Sr2ZrTiO6 (P4/mmm)
functional: PBE
remark: doubtful
electron band mass: 0.70 m_e

CuITe₂ (P2₁/c, #14), [001], [010] shear strain component = +2.25%
functional: HSE06
calculated direct band gap: 1.615 eV
lab value: unstrained CuITe2 (P21/c): optical gap = 1.2 eV (single crystal, 298 K, spectral reflectance)

rock-salt YSe (Fm-3m), at 3 GPa
functional: PBEsol
lattice constant a: 5.631 Å
ρ_calc: 6.245 g/cm³
mean NN distance: 2.815 Å
minimum distance from Se to its nearest neighbors: 2.815 Å
d_max from Se to its first coordination shell: 2.815 Å
volumetric change: -3.166 %
lab value: YSe (Fm-3m) at ambient pressure: a = 5.701 Å (powder X-ray diffraction)

Hf3Ag (Pm-3m)
functional: PBEsol
remark: without LO-TO splitting
top zone-centre optical mode: 162 cm⁻¹